Simulation summary

[r²SCAN+rVV10] thortveitite-type scandium pyrogermanate: net magnetic moment μ = 0.00 μB/atom
[DFT-r2SCAN] 2H-LiNbSe2: net magnetic moment μ = 0.00 μB/atom
[DFT-r2SCAN] GdThTe6 in #38: maximum atomic magnetic moment μ_max = 7.07 Bohr magnetons, energy of the lowest non-ferromagnetic order relative to the ferromagnetic state = -5 meV per magnetic atom
[r²SCAN+rVV10] Ca8Mn15NiSb16 in #8: crystal density = 5.11 g/cm^3, formation energy with respect to competing phases = 35 meV/atom, crystal binding energy relative to isolated atoms = 3.58 eV atom⁻¹, density of states at the Fermi level = 0.13 per eV per atom
[DFT-r2SCAN] AgHf8Zr7O32 in P1: enthalpy of formation = -3.49 eV atom⁻¹
[DFT-r2SCAN] Li3Ca2 in #43: incompressibility = 16 GPa
[DFT-r2SCAN] LaPd2GaSi in P4/nmm, (101) surface: surface energy per unit area = 1.36 J/m2
[r²SCANh] Bi7Si8BO28 in #5: V/N = 13.3 Å3/atom
[DFT-r2SCAN] Ca7GaIr16O48 in Cm: net magnetic moment μ = 0.01 μB/atom
[DFT-HSE06] HgGeSe in #44: computed energy gap = 0.00 eV
[derived from HSE06, and from the study of self-trapping (r²SCAN, with the carrier's self-interaction removed), with any spin-orbit correction] Ti2Sn3O10 in P42/mnm: computed energy gap, corrected for any spin-orbit coupling, minus the depth of the self-trapped hole (STH) state measured from the VBM = 2.27 eV
[DFT-HSE06] GdSeF in #129: computed Eg^dir = 1.82 eV, computed E_gap with SO coupling = 1.67 eV
[DFT-r2SCAN] W2B in I4/mcm: elongation of the equilibrium morphology = 1, flatness of the minimum-surface-energy crystal shape = 1.02, ⟨γ⟩_Wulff = 3.33 J/m2, energy of formation of a 5 nm nanocrystal = 0.053 eV atom⁻¹, particle sphericity from the Wulff construction = 0.96
[r²SCAN+rVV10] stannous oxalate (SnC2O4) in #15: shear modulus μ = 10 GPa, Young's modulus = 25 GPa
[DD-r²SCANH with spin-orbit coupling] SnGeO4 in Cmmm: bandgap difference (lowest direct − fundamental, DD-r2SCANH) = 0.00 eV
[r²SCAN+U+rVV10] GaMoO3(0 0 1) in #11: surface energy per unit area = 0.62 J/m2
[r²SCAN+rVV10] Ca2Mg(CO3)3 in #165: net magnetic moment μ = 0.00 μB/atom
[DFT-r2SCAN] Zn2BeO3 in #9: net magnetic moment μ = 0.00 μB/atom
[DFT-r2SCAN] HfNb2Mo(1 1 2) in #71: electron work function = 4.48 eV
[r²SCAN+rVV10] La3SbO in #221: V/N = 25.1 Å3/atom
[r²SCAN+rVV10] cesium hexachlorogermanate (Cs2GeCl6) in #225: V/N = 29.0 Å3/atom; vs lab value: volume = 29.56 Å³/atom (diffraction)
[DFT-r2SCAN] BaCu7Ga6 in #72: net magnetic moment μ = 0.00 μB/atom
[DFT-PBEsol] Nb4GaB in #124: computed energy gap = 0.00 eV
[r²SCAN+rVV10] LiUF5(1 0 1) in #88: surface energy per unit area = 0.60 J/m2
[DFT-r2SCAN] Mn3Co4Ga in #139: shear modulus μ = 115 GPa, Young's modulus = 290 GPa
[PET-MAD, on structures that it relaxed and DFT didn't] Pd4Au5 in I4/mmm, (301) surface (remark: on (301), with the saddle 0.24 eV below the gas): dissociative adsorption barrier of gas-phase H2 (MLIP, on MLIP-relaxed structures) = 0.00 eV
[DFT-r2SCAN] TbPt2Be2 in #139: enthalpy of formation = -0.90 eV atom⁻¹
[r²SCAN+rVV10] C6O10N10F2(0 0 1) in #14: surface energy per unit area = 0.14 J/m2
[DFT-HSE06] Cd2GeAs4 in #62: computed Eg^dir = 0.92 eV
[DFT-HSE06] Ta4Nb7O24(PO4)F4 in #35: net magnetic moment μ = 0.00 μB/atom
[DFT-HSE06] Sc3VO6 in #148: computed energy gap = 2.92 eV
[DFT-HSE06] Sr8InAl11O24Se2 in #81: net magnetic moment μ = 0.00 μB/atom